Calculated properties

1. Pb2Bi2S5, sheet: LDA E_vac − E_CBM 5.5 eV
2. ZrTiO4 (space group Pmma), 2 + 2 superlattice: HSE06 avg. distance from Zr to its 6 NNs 2.062 Å
3. Fe2CoPt2Ni (space group P4mm): HSE06 (remark: doubtful: differences from other cells or methods may come from unequal k-meshes, smearings or other settings) electronic DOS in a window of about ±0.4 eV centered on the Fermi energy 0.454 states/eV per atom, DOS spin polarization near EF -53.57 %
4. MgSe (space group P42/mnm): PBEsol harmonic mean of the directional hole effective masses 2.904 mₑ
5. YCoBi2 (space group P4/nmm): EV93 electronic DOS in a window of about ±0.4 eV centered on the Fermi energy 0.565 states/eV per atom, DOS spin polarization near EF -7.58 %, maximum local spin moment 1.020 μB
6. YNi2In (space group Pmma): HSE06 (remark: doubtful: it includes the strain energy of another functional's geometry) E_form -0.5 eV atom⁻¹
7. LaFeO3 (space group Pm-3m): MACE-MPA-0 (machine-learned potential) V/N 12 A^3/atom [measured: LaFeO3 (Pnma): volume 12.11 Å³/atom (diffraction)]
8. RbTlK2Cd2O4 (space group P4mm), 1 + 1 superlattice: r²SCAN E_form -1.1 eV atom⁻¹